With PBE+D3, we obtain for gamma-TeO2 in P212121 (+1.5% biaxial strain in the (001) plane) a calculated electronic band gap of 2.83 eV. In the lab, unstrained TeO2 (P41212) shows a band gap of 3.58 eV (powder, 295 K, diffuse reflectance).
With r2SCAN, we obtain for 21R-SiC (+1.5% (11-20) biaxial strain) an average electron effective mass of 0.49 m_0. Measurements on unstrained SiC (phase not stated) find an electron mass of 0.6 m_e.
With GFN1-xTB (tight binding), we obtain for monoclinic ordered Sc0.125In0.875N in C2/m, No. 12 (uniaxial [001] strain of -3%) a mean atomic volume of 11.1 Å^3/atom.
Calculations on trigonal Al2TaZr3C2 in P3m1, No. 156 (uniaxial [0001] strain of -1.5%) with r2SCAN yield a mean lateral strain ε_lat of 0.403 %.
With r2SCAN+rVV10, we obtain for perovskite GaYO3 in Pnma, No. 62 a formation energy per atom of -3.12 eV per atom.
Calculations on monoclinic Hg2SO4 in P2/c, No. 13 (-1% (001) biaxial strain) with vdW-DF2 yield an average electron effective mass of 0.32 m_0.
With PBEsol, we obtain for cubic ordered Mg0.25Zn0.75S in Pm-3m, No. 221 a formation energy per atom of -0.78 eV per atom.
With rSCAN, we obtain for hexagonal ordered NiSe0.5S0.5 in P-6m2, No. 187 (remark: doubtful: the average over energy may be far from the value at the Fermi level itself, and can even change the other way) a DOS within ~0.2 eV of EF of 0.640 states/eV per atom.
Calculations on orthorhombic CaLi4B2O6 in Pnnm, No. 58 (-1.5% (100) biaxial strain) with PBE yield an average electron effective mass of 0.62 m_0.
With PBEsol, we obtain for monoclinic Al2S3 in Cc, No. 9 a harmonic average of the effective mass of holes over crystal directions of 1.399 m_0.
With PET-OMat-S (machine-learned potential), we obtain for HfNbNi2 in P4/mmm a lowest optical phonon frequency at Γ (imaginary shown as negative) of 92.71 cm^-1.
Calculations on orthorhombic SnHfSi2O8 in Immm, No. 71 with GW (G0W0@PBE) yield a calculated Eg^dir of 4.520 eV.
Calculations on Sb2AlP2As in P3m1 with GW (G0W0@PBE) yield a calculated Eg^dir of 1.430 eV.
Calculations on a two-dimensional crystal of ordered WSe0.5Te1.5 (uniaxial strain of +3% in the sheet plane, transverse to the shortest primitive vector) with PBE (remark: doubtful) yield a VBM depth below vacuum of 4.68 eV.
With AM05, we obtain for monoclinic HgCd2BeTe4 in Pm, No. 6 an average electron effective mass of 0.07 m_0.
With PET-OMat-S (machine-learned potential), we obtain for rhombohedral VTaB2 in R-3m, No. 166 a bulk modulus B of 238 GPa.
With PBE, we obtain for orthorhombic ordered Sn0.5Si0.5O2 in Cmmm, No. 65 a mean atomic volume of 10.2 Å^3/atom.
Calculations on rhombohedral Ru11W in R32, No. 155 with PET-MAD-S 1.6 (machine-learned potential) yield a shear modulus (VRH average) of 139.8 GPa, a modulus of elasticity (Hill average) of 356.0 GPa, an elastic tensor component C11 of 447.3 GPa, an elastic tensor component C12 of 177.3 GPa, an elastic tensor component C13 of 142.5 GPa and an elastic tensor component C33 of 537.0 GPa.
Calculations on TiReGe in P-62m (-1% uniaxial strain along [11-20]) with SevenNet-0 (machine-learned potential) yield a total energy per atom referenced to zero strain of 0.493 meV per atom and a uniaxial stress (tension positive) of -1.095 GPa.
Calculations on tetragonal NiBiO3 in P4mm, No. 99 with RPBE yield a DOS within ~0.2 eV of EF of 0.336 states/eV per atom.
With PBEsol, we obtain for Pd3Ir3GeSi2 in P-6 a mean atomic volume of 14.2 Å^3/atom.
With PBE, we obtain for orthorhombic Zn2MgO3 in Imm2, No. 44 ([001], [100] shear strain component = +3.6%) a calculated Eg^dir of 1.390 eV. When Zn2MgO3 (alloy, P63mc) is measured, the band gap is 3.99 eV (film, optical transmission).
Calculations on orthorhombic NbBiSn2O6 in Amm2, No. 38 with MACE-MPA-0 (machine-learned potential) (remark: without LO-TO splitting) yield a top zone-centre optical mode of 779 cm^-1.
With PBE, we obtain for tetragonal Cu2Ca3O4Cl2 in I4/mmm, No. 139 (-0.5% (001) biaxial strain) (remark: doubtful) a DOS within ~0.4 eV of EF of 0.144 states/eV per atom.